{"formula": "Sr2PdO3", "sg": "Immm, no. 71", "case": "+1.5% equibiaxial strain in (100)", "xc": "MACE-MPA-0 (machine-learned potential)", "softest optical mode frequency at q = 0 (negative if unstable) [cm^-1]": -51.32}
{"formula": "4H-SiC", "sg": "P63mc", "case": "started as P63mc (form 1)", "experiment": "SiC (3-layer polytype, F-43m): highest zone-centre phonon = 795 cm⁻¹ (Raman)", "xc": "PBEsol", "remark": "without LO-TO splitting", "ω_max(Γ) [cm^-1]": 910}
{"formula": "NaAuSe", "sg": "P4/nmm", "xc": "PBEsol", "E_f [eV/atom]": -0.43}
{"formula": "CuCo2GaO4", "sg": "C2/m", "case": "+2.4% biaxial strain in the (100) plane, other dimensions held", "xc": "PET-MAD-S 1.6 (machine-learned potential)", "total energy per atom referenced to zero strain [meV atom⁻¹]": 13.72, "⟨σ_∥⟩ (tension positive) [GPa]": 8.517}
{"formula": "Ru4GeC3", "sg": "R3m", "xc": "PET-MAD-S 1.6 (machine-learned potential)", "remark": "doubtful: it relaxed to a cell whose proportions differ from the given one's by over 8%", "G_VRH [GPa]": 17.83, "E_VRH [GPa]": 51.64, "Hill-averaged Poisson ratio": 0.448, "longitudinal sound velocity v_l (polycrystalline) [km s⁻¹]": 4.817, "shear sound speed (polycrystalline) [km s⁻¹]": 1.479, "Debye temperature from elastic constants [K]": 213.0}
{"formula": "Al3Nb3N8", "sg": "P-6, no. 174", "case": "at 15 GPa", "xc": "HSE06@PBE", "theoretical E_gap [eV]": 1.95}
{"formula": "HfSSe", "sg": "P3m1", "xc": "LDA", "E_f [eV/atom]": -1.60}
{"formula": "TaNb3C2N2", "sg": "Pm, no. 6", "xc": "MACE-MPA-0 (machine-learned potential)", "cell volume per atom [A^3/atom]": 11.3}
{"formula": "PZT 50/50", "sg": "Amm2, no. 38", "case": "-1.5% equibiaxial strain in (001)", "xc": "PBE", "cell volume per atom [A^3/atom]": 14.8}
{"formula": "MnFePtCo5", "sg": "Pmmm, no. 47", "case": "uniaxial strain ε = +2% along [010]", "xc": "PBE", "theoretical E_gap [eV]": 0.00}
{"formula": "CdFeSTe", "sg": "Pmmm, no. 47", "xc": "PBEsol", "lattice constant a [Å]": 3.717, "cell length b [Å]": 3.898, "lattice constant c [Å]": 5.647, "ρ_calc [g/cm^3]": 6.656, "mean NN distance [Å]": 2.693}
{"formula": "In3Li5O4", "sg": "C2/m, no. 12", "xc": "MACE-MPA-0 (machine-learned potential)", "remark": "doubtful: it relaxed to a cell whose proportions differ from the given one's by over 8%", "E_f [eV/atom]": -1.20}